{"compound": "HgZn2SeTe2", "space_group": "No. 44", "system": "uniaxial [010] strain of +0.5%", "method": "Stillinger-Weber (force field)", "volume [Å³ per atom]": 28.2}
{"compound": "fluorite CdF2", "system": "uniaxial [111] strain of -2.25%", "method": "DD-r2SCANH", "calculated smallest direct gap [eV]": 7.941, "measured": "unstrained CdF2 (Fm-3m): smallest direct gap 8.7 eV"}
{"compound": "FeSi-type RuSi", "method": "GAM", "remark": "without LO-TO splitting", "highest zone-center phonon [cm⁻¹]": 475}
{"compound": "SnSi2Ge3", "space_group": "No. 8", "system": "biaxially strained by -1% in the (001) plane", "method": "r²SCAN", "longest distance from Sn to its first shell of neighbours [Å]": 2.627, "strain normal to the (001) plane [%]": 0.599}
{"compound": "Ru5Ge", "space_group": "No. 10", "system": "uniaxial [010] strain of -1%", "method": "r2SCAN+SOC", "calculated band gap [eV]": 0.00}
{"compound": "Ge2Pb5C", "space_group": "No. 25", "method": "SOGGA", "volume [Å³ per atom]": 25.4}
{"compound": "pyrite-type PdSe2", "system": "8 GPa", "method": "PET-OMAD-S (machine-learned potential)", "lowest optical phonon at the zone centre (negative if imaginary) [cm⁻¹]": 51.31}
{"compound": "NbW2Mo9", "space_group": "No. 71", "method": "r²SCAN", "volume [Å³ per atom]": 15.9}
{"compound": "ordered In0.2Ga0.8N", "space_group": "No. 119", "method": "PBEsol", "formation energy [eV per atom]": -0.43}
{"compound": "L10 MnPd", "space_group": "No. 123", "method": "MS-PBEl", "volume [Å³ per atom]": 14.7, "measured": "volume 14.84 Å³/atom (diffraction)"}
{"compound": "cinnabar-type CdTe", "system": "uniaxial strain ∥ [1-100]: +1%, transverse dimensions constant", "method": "DD-RSH-CAM", "calculated band gap [eV]": 0.95, "measured": "unstrained CdTe (sphalerite, F-43m): band gap 1.5 eV (at Γ)"}
{"compound": "CuAg2SbTe4", "space_group": "No. 65", "method": "MACE-MPA-0 (machine-learned potential)", "remark": "doubtful: the cell and its end members may not have kept one structure", "energy of mixing from Ag3SbTe4 and Cu3SbTe4 in the C2/m structure [meV/atom]": 2.303}
{"compound": "ordered Cd0.25Hg0.25Zn0.5S", "space_group": "No. 8", "method": "optB88-vdW+U", "calculated smallest direct gap [eV]": 1.011}
{"compound": "Ca3LaFe4C4", "space_group": "No. 107", "system": "biaxially strained by -1.5% in the (100) plane", "method": "HISS", "calculated band gap [eV]": 0.00}
{"compound": "ThOHI", "space_group": "No. 166", "method": "rVV10", "formation energy [eV per atom]": -2.31}
{"compound": "Sr2RuAlO6", "space_group": "No. 225", "system": "biaxially strained by +0.5% in the (001) plane", "method": "MACE-MPA-0 (machine-learned potential)", "remark": "not the ground state", "volume [Å³ per atom]": 11.9}
{"compound": "As2S3", "space_group": "No. 31", "method": "r2SCAN+D3(BJ)", "remark": "without LO-TO splitting", "highest zone-center phonon [cm⁻¹]": 395}
{"compound": "MgGa4P4S", "space_group": "R3m", "system": "on the lattice of CdGa4P4S", "method": "RS-DDH", "calculated smallest direct gap [eV]": 2.048}
{"compound": "ZnS", "space_group": "No. 156", "method": "PET-OMat-S+D3(BJ) (machine-learned potential)", "volume [Å³ per atom]": 19.5, "measured": "ZnS (16-layer polytype, P63mc): volume 19.78 Å³/atom (diffraction)"}
{"compound": "ordered Cd0.5Mg0.5Se0.25Te0.75", "space_group": "No. 160", "method": "r²SCAN", "electron effective mass [electron masses]": 0.15}
{"compound": "MgLi2SnTe4", "space_group": "No. 82", "system": "2 GPa", "method": "HSE06", "change in volume [%]": -6.682}
{"compound": "ordered Cd0.5Hg0.25Zn0.25Te0.5Se0.25S0.25", "space_group": "No. 25", "method": "PBEsol", "transverse speed of sound in a polycrystal [km/s]": 1.631, "elastic Debye temperature [K]": 178.5}
{"compound": "Cr2MoMn", "space_group": "R-3m", "method": "MACE-MPA-0 (machine-learned potential)", "formation energy [eV per atom]": 0.10}
{"compound": "MnTl12", "space_group": "No. 204", "method": "HSE06", "volume [Å³ per atom]": 29.5}
{"compound": "Nb2Ga", "space_group": "No. 139", "method": "MS-PBEl", "volume [Å³ per atom]": 17.0}
{"compound": "YFe2SiP", "space_group": "No. 107", "method": "HSE06", "formation energy [eV per atom]": -0.46}
{"compound": "SrSn4Se2S3", "space_group": "No. 71", "system": "at the lattice parameters of SrPb4Se2S3", "method": "GW (G0W0 from HSE06)", "calculated band gap [eV]": 0.71}
{"compound": "Co2Ni3Ag", "space_group": "No. 123", "system": "biaxially strained by -0.75% in the (001) plane", "method": "rVV10", "magnetic moment [μB per atom]": 0.85}
{"compound": "V6Mo", "space_group": "R-3", "system": "+3% biaxial strain in the (0001) plane, other dimensions held", "method": "LDA", "density of states within about 0.2 eV of the Fermi level [states/eV per atom]": 1.570}
{"compound": "Co2WSi3", "space_group": "No. 115", "method": "optB86b-vdW", "formation energy [eV per atom]": -0.35}
{"compound": "SiAs", "space_group": "No. 107", "method": "PET-OMat-S (machine-learned potential)", "remark": "without LO-TO splitting", "highest zone-center phonon [cm⁻¹]": 342}
{"compound": "LaRhAl4Si2", "space_group": "No. 123", "method": "PET-OMAD-S (machine-learned potential)", "remark": "without LO-TO splitting", "highest zone-center phonon [cm⁻¹]": 455}